Simulation summary

Q: What does r²SCAN give for orthorhombic Zr$_{2}$Si$_{3}$Se [Cmcm]?
A: The density is 5.41 g/cm³, the energy above competing phases is 3 meV/atom, the cohesive energy is 5.58 eV/atom and the states at Fermi level is 0.18 per eV per atom.

Q: What does r²SCAN give for tetragonal NaLiBe$_{3}$O$_{4}$ [I4/m]?
A: The calculated band gap is 6.44 eV.

Task: estimate the r²SCAN result for tetragonal MgBeO$_{2}$ [I$\bar{4}$2d].
Answer: energy of formation -2.83 eV per atom

Q: What does r²SCAN give for monoclinic Cs$_{2}$Cd$_{2}$O$_{3}$ [C2/m]?
A: The calculated least direct gap is 1.44 eV.

Task: estimate the r²SCAN+U, scaled to measurement result for monoclinic Mg$_{3}$Si$_{4}$O$_{10}$(O$_{2}$) [Cc].
Answer: energy of Mn²⁺'s emission from r2SCAN+U 1.54 eV

Task: estimate the r²SCAN result for the monoclinic Sr$_{3}$La(CN$_{2}$)$_{2}$F$_{5}$ (11$\bar{2}$) surface [Cm] (remark: may be polar).
Answer: surface energy 1.01 J/m²

Task: estimate the r²SCAN+U result for the (010) surface of Cu(NO3)2 [Pmn21].
Answer: surface energy 0.10 J/m²

Q: What does r²SCAN give for rhombohedral Y$_{2}$Fe$_{3}$Co [R$\bar{3}$m]?
A: The mean energy of a set of vacancies is 2.46 eV.

Task: estimate the r²SCAN result for cubic Ni$_{2}$O [Pn$\bar{3}$m].
Answer: net moment 0.00 μB per atom

Task: estimate the r²SCAN result for monoclinic Cu$_{2}$MgSiTeSe$_{3}$ [Cm].
Answer: density 4.86 g/cm³, energy above competing phases 47 meV/atom and cohesive energy 3.56 eV/atom

Q: What does r²SCAN+rVV10 give for trigonal InSe (indium monoselenide) [P$\bar{3}$m1]?
A: The bulk modulus is 28 GPa.
Measurements on InSe (3-layer polytype, R3m) find a bulk modulus of 24 GPa (single crystal, single-crystal X-ray diffraction under pressure).

Q: What does r²SCAN give for MgCd4O5 [C2/m]?
A: The bulk modulus is 148 GPa.

Q: What does RPA on RPBE's orbitals, for r²SCAN+rVV10's lowest face give for Ti5Al3N3 [P3m1]?
A: The surface energy by the RPA is 1.15 J/m².

Q: What does r²SCAN give for monoclinic Ni$_{4}$Zn$_{3}$Sn [C2/m]?
A: The energy of formation is -0.18 eV per atom.

Q: What does r²SCAN give for a neutral In vacancy in tetragonal Zr$_{5}$AgIn$_{2}$ [I4/mcm]?
A: The change of the net moment by a vacancy is -2.65 μB.

Task: estimate the r²SCAN result for CsBa7Ir12O36(O2) [P1].
Answer: volume 14.7 Å³ per atom

Task: estimate the r²SCAN result for orthorhombic Ca$_{2}$Pd$_{5}$Cu$_{5}$ [Pmmm].
Answer: volume 16.2 Å³ per atom

Task: estimate the rev-vdW-DF2 result for orthorhombic InOBr (indium oxybromide) [Pmmn].
Answer: energy of formation -1.31 eV per atom

Q: What does r²SCAN give for the tetragonal ThNH (001) surface [P4/nmm]?
A: The ionization potential is 5.49 eV.

Task: estimate the r²SCAN+U result for BiFeO4 [Pmc21].
Answer: largest atomic moment 3.96 μB, magnetisation 0.00 T and lead of parallel spins over the best other order -41 meV per magnetic atom

Task: estimate the HSE result for tetragonal GaSbO$_{4}$ (gallium antimonate) [I4$_{1}$md].
Answer: calculated band gap 2.84 eV

Task: estimate the optB86b-vdW result for monoclinic BiAsO$_{3}$ [P2$_{1}$/c].
Answer: calculated least direct gap 2.85 eV

Q: What does r²SCAN+rVV10 give for cubic RbKNaBiTe$_{3}$ [P2$_{1}$3]?
A: The bulk modulus is 15 GPa.

Task: estimate the r²SCAN+U, scaled to measurement result for MgZnPN3 [Cc] (ion: Mn2+, site: Zn).
Answer: energy of Mn²⁺'s emission from r2SCAN+U 1.89 eV